First-principles data

rhombohedral GaAl3PSb3 in R3m, no. 160 by r2SCAN => atomic volume 27.1 Å³ per atom
trigonal In4NP2Sb in P3m1, no. 156 by MS-PBEl => atomic volume 25.5 Å³ per atom
tetragonal Ca4Cu4SbAs3 in I4mm, no. 107, under 20 GPa pressure by OFR2 => atomic volume 16.4 Å³ per atom
CuAl7 in C2/m by EAM (force field) => atomic volume 16.0 Å³ per atom
orthorhombic Ga2Al2PSb3 in Fmm2, no. 42 by PET-OMat-S (machine-learned potential) => atomic volume 27.5 Å³ per atom
trigonal CaLa3Al8 in P3m1, no. 156 by PET-MAD-S 1.6 (machine-learned potential) => atomic volume 22.4 Å³ per atom
rhombohedral LaNiAgGa in R3m, no. 160 by PBEsol => atomic volume 19.8 Å³ per atom
tetragonal MgZr2Ge in P4/mmm, no. 123 by HSE06 => atomic volume 19.7 Å³ per atom
tetragonal Mo3In in P4/mmm, no. 123 by r2SCAN => atomic volume 17.0 Å³ per atom
ZnAl4As4S in R3m, +0.8% biaxial strain in the (0001) plane by r2SCAN => atomic volume 22.6 Å³ per atom
orthorhombic BaAu2P4 in Fddd, no. 70, (010) in-plane biaxial strain of +1% by r2SCAN => atomic volume 23.5 Å³ per atom; vs expt.: unstrained BaAu2P4 (Fddd): volume = 22.54 Å³/atom (293 K, diffraction)
tetragonal Ta2Ni in I4/mmm, no. 139 by N12 => atomic volume 15.2 Å³ per atom; vs expt.: Ta2Ni (I4/mcm): volume = 15.55 Å³/atom (diffraction)
rhombohedral CrGeS2 in R-3m, no. 166 by HSE06 (remark: not the ground state) => atomic volume 19.7 Å³ per atom
rhombohedral Pb2CdSn2S5 in R-3m, no. 166, (0001) in-plane biaxial strain of -1.5% by r²SCANh => atomic volume 24.1 Å³ per atom
tetragonal CsAuC2 in P4/mmm, no. 123 by HSE06 => atomic volume 30.5 Å³ per atom
trigonal Ag2GeSTe2 in P3m1, no. 156 by PBEsol => atomic volume 21.8 Å³ per atom